## monoclinic Mg5ZnO6 [No. 12], +3% shear deformation between [001] and [010]
HSE06@PBE results
calculated smallest direct gap: 5.729 eV

## orthorhombic GeSi3O8 [No. 65], uniaxial strain ∥ [010]: -2.25%, transverse dimensions constant
DFT-PBE results
remark: doubtful
energy relative to the unstrained cell: 7.817 meV/atom

## WTiS3Se, atomically thin sheet
DFT (r2SCAN) results
remark: doubtful
work function: 6.21 eV

## orthorhombic Cu2InAlO4 [No. 44], +1% equibiaxial strain in (100)
DFT-PBE results
longest distance from Al to its first shell of neighbours: 2.006 Å
strain normal to the (100) plane: -0.786 %

## monoclinic TaNbO5 [No. 10], -1.2% equibiaxial strain in (001)
DFT (r2SCAN) results
lattice constant a: 5.512 Å
lattice constant b: 3.515 Å
lattice constant c: 12.21 Å
density: 4.966 g/cm³
mean distance to the nearest neighbour: 1.855 Å
shortest distance from O to its first shell of neighbours: 1.804 Å

## monoclinic Ta2O5 [No. 12]
DFT (LDA) results
volume: 13.1 Å³ per atom
measured: Ta2O5 (Pmmm): volume = 12.73 Å³/atom (diffraction)

## alpha-Ti
DFT-PBE results
volume: 17.3 Å³ per atom
measured: volume = 17.66 Å³/atom (diffraction)

## cubic Ba2ZrSnO6 [No. 225]
MACE-MPA-0 (machine-learned potential) results
shear modulus (Hill average): 83.54 GPa
Young's modulus (Hill average): 209.2 GPa
elastic constant C11: 259.7 GPa
elastic constant C12: 81.24 GPa
elastic constant C44: 79.96 GPa
Poisson's ratio (Hill average): 0.252

## TaNbC [P3m1], +1.5% biaxial strain in the (11-20) plane
DFT-PBE results
density of states at the Fermi level: 0.260 states/eV per atom
energy relative to the unstrained cell: 9.322 meV/atom
mean in-plane stress, positive in tension: 6.998 GPa

## trigonal YAlO3 [No. 156]
DFT (r2SCAN) results
density: 4.462 g/cm³
mean distance to the nearest neighbour: 1.952 Å
lattice constant a: 3.306 Å
lattice constant c: 6.444 Å
mean distance from the Al site to its 4 nearest neighbours: 1.884 Å
measured: YAlO3 (perovskite, Pnma): density = 5.35 g/cm³ (from unit-cell volume)

## MgZn7O8 [P3m1], -1% biaxial strain in the (0001) plane
DFT-PBEsol results
strain normal to the (0001) plane: 1.022 %

## rhombohedral Mo2N [No. 166], +1.12% shear deformation between [0001] and [1-100]
DFT-PBEsol results
density of states within about 0.2 eV of the Fermi level: 0.561 states/eV per atom
mean Fermi velocity: 4.157 10⁵ m/s
energy relative to the unstrained cell: 0.519 meV/atom
shear stress: 1.316 GPa

## trigonal Ge3P4 [No. 159]
SevenNet-l3i5 (machine-learned potential) results
volume: 22.2 Å³ per atom

## orthorhombic MnFe2Co [No. 71]
DFT (r2SCAN) results
density of states within about 0.2 eV of the Fermi level: 0.757 states/eV per atom
mean Fermi velocity: 3.378 10⁵ m/s
spin polarisation near the Fermi level: 18.78 %
largest spin moment on one atom: 2.942 μB

## cubic MnFeCo6 [No. 225]
PW91 results
density of states within about 0.2 eV of the Fermi level: 1.589 states/eV per atom
spin polarisation near the Fermi level: -16.59 %
largest spin moment on one atom: 2.511 μB

## CsCl-type SiRu
DFT-PBE results
longitudinal speed of sound in a polycrystal: 6.897 km/s
transverse speed of sound in a polycrystal: 3.579 km/s
elastic Debye temperature: 511.6 K

## NiAs-type MoN [P63/mmc], -3% uniaxial strain along [0001]
DFT-PBE results
density of states within about 0.2 eV of the Fermi level: 0.465 states/eV per atom
mean Fermi velocity: 6.876 10⁵ m/s
energy relative to the unstrained cell: 19.26 meV/atom
uniaxial stress, positive in tension: -19.84 GPa

## hexagonal delafossite CuScO2, -3% equibiaxial strain in (0001)
DFT-PBE results
remark: doubtful
hole mass (harmonic mean over directions): 1.750 m_e

## rhombohedral Sc2RuFeO6 [No. 146]
PET-OMat-S (machine-learned potential) results
remark: without LO-TO splitting
top optical phonon: 563 cm⁻¹

## A-type La2O3, -0.8% equibiaxial strain in (0001)
DFT (r2SCAN) results
strain normal to the (0001) plane: 1.012 %

## SrCaMoWO8 [I-4]
DFT (r2SCAN) results
calculated band gap: 4.04 eV

## InBPSb [R3m], on the lattice of InBPAs
DFT-PBEsol results
mean distance to the nearest neighbour: 2.121 Å
mean distance from the Sb site to its 3 nearest neighbours: 2.268 Å

## T′-La2CuO4 [No. 139]
PET-OMat-S (machine-learned potential) results
volume: 14.6 Å³ per atom
measured: La2CuO4 (Cmce): volume = 13.58 Å³/atom (diffraction)

## rhombohedral SnSSe [No. 160], uniaxial strain ∥ [1-100]: +1.6%, transverse dimensions constant
PBE0@PBE results
calculated band gap: 1.86 eV
measured: SnSSe (alloy, P-3m1): band gap = 1.59 eV (nanostructure, diffuse reflectance)